crystal; symmetry; system; method; remark; result; experiment
TiHfCN; No. 123; +2% biaxial strain in (001), no Poisson relaxation; MS2; -; "near-Fermi-level density of states (DOS, window half-width ≈ 0.2 eV) 0.280 states/eV per atom; average band velocity magnitude at E_F 7.029 10⁵ m/s; E(ε) − E(0) 18.10 meV per atom; average in-plane stress (σ_xx + σ_yy)/2 (tensile > 0) 12.98 GPa"; -
LiPd2Zn; Fm-3m; on the lattice of LiPd2Sn; r2SCAN; -; "near-Fermi-level density of states (DOS, window half-width ≈ 0.2 eV) 0.187 states/eV per atom; average band velocity magnitude at E_F 10.20 10⁵ m/s"; -
NiAs-type CrSb; No. 194; under biaxial strain of +1.2% in the (10-10) plane; SCAN; -; "near-Fermi-level density of states (DOS, window half-width ≈ 0.2 eV) 0.437 states/eV per atom; average band velocity magnitude at E_F 4.869 10⁵ m/s; near-E_F spin polarization 61.93 %; highest spin moment of any atom 3.197 μ_B"; unstrained CrSb (hexagonal, P63/mmc): ordered moment = 2.7 μB (for Cr, neutron diffraction)
PdPtSn8; C222; -1.5% uniaxial strain along [100]; PBE; -; "near-Fermi-level density of states (DOS, window half-width ≈ 0.2 eV) 0.405 states/eV per atom; E(ε) − E(0) 1.557 meV per atom; σ_uniaxial (tensile > 0) -1.216 GPa"; -
MnFeNi6; No. 123; under biaxial strain of +1% in the (001) plane; PBE; -; "near-Fermi-level density of states (DOS, window half-width ≈ 0.2 eV) 0.722 states/eV per atom; near-E_F spin polarization -43.13 %; highest spin moment of any atom 3.381 μ_B; E(ε) − E(0) 1.494 meV per atom; average in-plane stress (σ_xx + σ_yy)/2 (tensile > 0) 2.236 GPa"; -
Nb5S8; -; 2D form, both in-plane lattice constants changed by +0.8%; PBE; doubtful; near-Fermi-level density of states (DOS, window half-width ≈ 0.2 eV) 0.378 states/eV per atom; -
WMo4As4P; No. 8; -; PBE; -; near-Fermi-level density of states (DOS, window half-width ≈ 0.2 eV) 0.446 states/eV per atom; -
face-centered cubic Pt; -; -; r2SCAN; -; "near-Fermi-level density of states (DOS, window half-width ≈ 0.2 eV) 1.753 states/eV per atom; average band velocity magnitude at E_F 4.271 10⁵ m/s; shear modulus (VRH average) 53.36 GPa; Young's modulus (Voigt–Reuss–Hill average) 150.3 GPa; elastic tensor component C11 332.9 GPa; elastic tensor component C12 244.7 GPa"; shear modulus = 61.2 GPa (fcc), Young's modulus = 173 GPa (293 K, 99.9% Pt), C11 = 346.7 GPa (single crystal, 300 K), C12 = 250.7 GPa (fcc, 298 K)
Zr4CSb4; No. 139; -; SCAN; -; near-Fermi-level density of states (DOS, window half-width ≈ 0.2 eV) 0.692 states/eV per atom; -
VO2(R); -; -; PBE; -; "near-Fermi-level density of states (DOS, window half-width ≈ 0.2 eV) 0.513 states/eV per atom; near-E_F spin polarization 96.63 %; highest spin moment of any atom 1.051 μ_B"; -
LaSe; No. 225; keeping the LaS lattice; LDA; -; "near-Fermi-level density of states (DOS, window half-width ≈ 0.2 eV) 0.449 states/eV per atom; average band velocity magnitude at E_F 9.111 10⁵ m/s; shear modulus (VRH average) 40.39 GPa; Young's modulus (Voigt–Reuss–Hill average) 109.8 GPa; elastic tensor component C11 327.8 GPa; elastic tensor component C12 31.00 GPa"; -
LaCd4; I4/mmm; +3.6% shear strain between [100] and [001]; LDA; -; "near-Fermi-level density of states (DOS, window half-width ≈ 0.2 eV) 0.730 states/eV per atom; E(ε) − E(0) 2.758 meV per atom; shearing stress 0.975 GPa"; -
BaVS3; No. 194; keeping the BaHfS3 lattice; r2SCAN; -; "near-Fermi-level density of states (DOS, window half-width ≈ 0.2 eV) 0.401 states/eV per atom; near-E_F spin polarization 94.64 %; highest spin moment of any atom 1.208 μ_B"; -
B2 PdCu; Pm-3m; -; PBEsol; doubtful; near-Fermi-level density of states (DOS, window half-width ≈ 0.2 eV) 0.682 states/eV per atom; -
ScTiGa2; No. 25; -; PBE; -; "near-Fermi-level density of states (DOS, window half-width ≈ 0.2 eV) 1.099 states/eV per atom; average band velocity magnitude at E_F 2.374 10⁵ m/s"; -
TaNb4CN4; No. 156; -; revPBE; -; near-Fermi-level density of states (DOS, window half-width ≈ 0.2 eV) 0.308 states/eV per atom; -
Nb3Sb; No. 223; -3.6% biaxial strain in (001), no Poisson relaxation; AM05; doubtful; near-Fermi-level density of states (DOS, window half-width ≈ 0.2 eV) 0.431 states/eV per atom; -
ReMoO6; No. 99; +1% [100] uniaxial strain; LDA; -; near-Fermi-level density of states (DOS, window half-width ≈ 0.2 eV) 0.161 states/eV per atom; -
TaW2CN2; No. 38; keeping the VW2CN2 lattice; PBE; -; near-Fermi-level density of states (DOS, window half-width ≈ 0.2 eV) 0.310 states/eV per atom; -
AgCuPdSn; No. 25; keeping the AgCuNiSn lattice; PBE; -; near-Fermi-level density of states (DOS, window half-width ≈ 0.2 eV) 0.299 states/eV per atom; -
Ba2TiTe4; I4/mmm; -; WC; doubtful; near-Fermi-level density of states (DOS, window half-width ≈ 0.2 eV) 0.189 states/eV per atom; -
FeSi-type PtAl; -; -; LDA; -; near-Fermi-level density of states (DOS, window half-width ≈ 0.2 eV) 0.208 states/eV per atom; -
Ca2N; No. 166; -; PBE; -; "near-Fermi-level density of states (DOS, window half-width ≈ 0.2 eV) 0.305 states/eV per atom; average band velocity magnitude at E_F 4.565 10⁵ m/s; unscreened plasma energy averaged over polarisation directions 2.652 eV; in-plane Drude plasma frequency 3.181 eV; Drude plasma energy ħω_p along the c axis 0.925 eV; orientation-averaged ρλ product 32.30 10⁻¹⁶ Ω m²"; plasma energy = 2.78 eV (Drude-Lorentz fit to reflectivity)
Pt2STe; -; sheet, +0.5% uniaxial strain along a shortest lattice vector; LDA; -; "near-Fermi-level density of states (DOS, window half-width ≈ 0.2 eV) 0.552 states/eV per atom; E(ε) − E(0) 0.092 meV per atom; in-plane uniaxial stress (+ tensile, − compressive) 0.224 N/m"; -
HfWN; No. 157; under biaxial strain of +0.8% in the (11-20) plane; LDA; -; "near-Fermi-level density of states (DOS, window half-width ≈ 0.2 eV) 0.295 states/eV per atom; E(ε) − E(0) 2.760 meV per atom; average in-plane stress (σ_xx + σ_yy)/2 (tensile > 0) 4.341 GPa"; -
alpha-Ta2C; No. 164; under biaxial strain of +2% in the (0001) plane; LAK; -; "near-Fermi-level density of states (DOS, window half-width ≈ 0.2 eV) 0.227 states/eV per atom; average band velocity magnitude at E_F 5.220 10⁵ m/s"; -
Ti6ZnAlC2; No. 123; -; PBE; -; near-Fermi-level density of states (DOS, window half-width ≈ 0.2 eV) 0.607 states/eV per atom; -
BaSrPb2O6; P4/mmm; -; RPBE; doubtful; near-Fermi-level density of states (DOS, window half-width ≈ 0.2 eV) 0.100 states/eV per atom; -
SrFeO2; No. 123; under biaxial strain of +0.8% in the (001) plane; PBE; -; "near-Fermi-level density of states (DOS, window half-width ≈ 0.2 eV) 0.485 states/eV per atom; average band velocity magnitude at E_F 3.424 10⁵ m/s; near-E_F spin polarization -64.89 %; highest spin moment of any atom 2.772 μ_B"; unstrained SrFeO2 (P4/mmm): ordered moment = 3.6 μB (for Fe, 10 K, neutron powder diffraction)
LaNiSnH2; No. 194; +1.5% [0001] uniaxial strain; LDA; -; near-Fermi-level density of states (DOS, window half-width ≈ 0.2 eV) 0.382 states/eV per atom; -
TaWS3Se; -; 2D form, uniaxial ΔL/L_0 = -2% along the in-plane direction orthogonal to a shortest lattice vector; r²SCAN+rVV10; -; near-Fermi-level density of states (DOS, window half-width ≈ 0.2 eV) 0.456 states/eV per atom; -
LiTiO2; P4/mmm; -; LDA+U; -; "near-Fermi-level density of states (DOS, window half-width ≈ 0.2 eV) 0.265 states/eV per atom; average band velocity magnitude at E_F 5.821 10⁵ m/s"; -